Task: estimate the DFT (r2SCAN) result for monoclinic LuO2 [C2/m, #12].
Answer: average volume per atom 12 Å^3/atom

Task: estimate the SevenNet-0 (machine-learned potential) result for BaHfAs2O8 [C2/m].
Answer: average volume per atom 17 Å^3/atom

Q: What does hybrid DFT (HSE06) give for tetragonal ordered IrGa0.75Al0.25 [P4/mmm, #123]?
A: The average volume per atom is 14 Å^3/atom.

Task: estimate the PET-OMat-S (machine-learned potential) result for hexagonal Y3ZnAl3Si2 [P-62m, #189].
Answer: average volume per atom 20 Å^3/atom

Task: estimate the PET-OMat-S (machine-learned potential) result for cubic Laves phase NbCr2 (-1.2% [110] uniaxial strain).
Answer: average volume per atom 14 Å^3/atom
In the lab, unstrained NbCr2 (Fd-3m) shows a volume of 14.13 Å³/atom (diffraction).

Task: estimate the DFT (PBEsol) result for trigonal ZnS [P3m1, #156] ((10-10) plane strained biaxially by -1%).
Answer: average volume per atom 19 Å^3/atom
When unstrained ZnS (16-layer polytype, P63mc) is measured, the volume is 19.78 Å³/atom (diffraction).

Q: What does hybrid DFT (HSE06) give for monoclinic ordered In0.25Ga0.25Al0.5P0.5Sb0.5 [Pm, #6]?
A: The average volume per atom is 26 Å^3/atom.

Q: What does DFT (r2SCAN) give for arsenopyrite-type RuSbS?
A: The average volume per atom is 18 Å^3/atom.

Q: What does DFT (PBEsol) give for orthorhombic La2Al3Ge [Pmm2, #25]?
A: The average volume per atom is 24 Å^3/atom.

Task: estimate the DFT (LDA) result for orthorhombic ordered In0.25Ga0.5Al0.25Sb [Amm2, #38] ((100) plane strained biaxially by -3%).
Answer: average volume per atom 28 Å^3/atom

Task: estimate the rMS-RPBEl result for trigonal PdCuNiSn2 [P3m1, #156].
Answer: average volume per atom 17 Å^3/atom

Q: What does PET-OMat-S (machine-learned potential) give for LiAgGa2S4 [I-42m]?
A: The average volume per atom is 21 Å^3/atom.

Q: What does r2SCAN+D3(BJ) give for trigonal HgB2C8As8 [P-3m1, #164]?
A: The average volume per atom is 26 Å^3/atom.

Q: What does LAK give for tetragonal ordered PdIn0.5Al0.5 [P4/mmm, #123]?
A: The average volume per atom is 17 Å^3/atom.

Task: estimate the optPBE-vdW result for tetragonal ZnAl2Te4 [P4/nbm, #125].
Answer: average volume per atom 31 Å^3/atom

Q: What does DFT (r2SCAN) give for HfCdGa2 [C2/m]?
A: The average volume per atom is 18 Å^3/atom.

Task: estimate the GFN1-xTB (tight binding) result for rhombohedral ordered InP0.5As0.5 [R-3m, #166].
Answer: average volume per atom 28 Å^3/atom

Q: What does PET-OMat-S (machine-learned potential) give for zinc-blende GaSb [F-43m, #216] (at 3 GPa)?
A: The average volume per atom is 28 Å^3/atom.

Task: estimate the hybrid DFT (HSE06) result for rhombohedral MgSe [R3m, #160].
Answer: average volume per atom 26 Å^3/atom

Q: What does DFT (PBEsol) give for La2O2Te [I4/mmm] (+1.5% uniaxial strain along [110])?
A: The average volume per atom is 22 Å^3/atom.
When unstrained La2O2Te (I4/mmm) is measured, the volume is 22.13 Å³/atom (diffraction).

Q: What does r2SCAN+rVV10 give for trigonal In4Al2P3As3 [P3m1, #156] (at 4 GPa)?
A: The average volume per atom is 24 Å^3/atom.

Q: What does DFT (r2SCAN) give for CaMgTe2 [R-3m] (-3.6% biaxial strain in the (0001) plane)?
A: The average volume per atom is 28 Å^3/atom.

Q: What does PBEsol+D3 give for tetragonal Ga2SiTe [I-42d, #122] (+2% [001] uniaxial strain)?
A: The average volume per atom is 25 Å^3/atom.

Q: What does HSE06+D3(BJ) give for monoclinic AgAuS [P2_1/m, #11] ((100) plane strained biaxially by -2%)?
A: The average volume per atom is 21 Å^3/atom.

Task: estimate the DFT (r2SCAN) result for rhombohedral KNa2LaI6 [R3, #146] ((0001) plane strained biaxially by +1%).
Answer: average volume per atom 44 Å^3/atom

Task: estimate the rSCAN result for trigonal CsYTe2 [P-3m1, #164].
Answer: average volume per atom 40 Å^3/atom

Task: estimate the TM result for Zr3C2 [P-3m1].
Answer: average volume per atom 15 Å^3/atom

Q: What does rev-vdW-DF2 give for GaAlTeS [P3m1] (-0.8% biaxial strain in the (0001) plane)?
A: The average volume per atom is 26 Å^3/atom.

Task: estimate the GAM result for tetragonal SrRu2GeAs [I4mm, #107].
Answer: average volume per atom 20 Å^3/atom

Task: estimate the DFT (PBEsol) result for cubic Fr2AgGaF6 [Fm-3m, #225].
Answer: average volume per atom 17 Å^3/atom

Task: estimate the DFT (LDA) result for cubic Ba2TiSnO6 [Fm-3m, #225].
Answer: average volume per atom 13 Å^3/atom

Task: estimate the DFT (PBEsol) result for trigonal ordered Ba0.5Sr0.5Al2O4 [P-31m, #162].
Answer: average volume per atom 13 Å^3/atom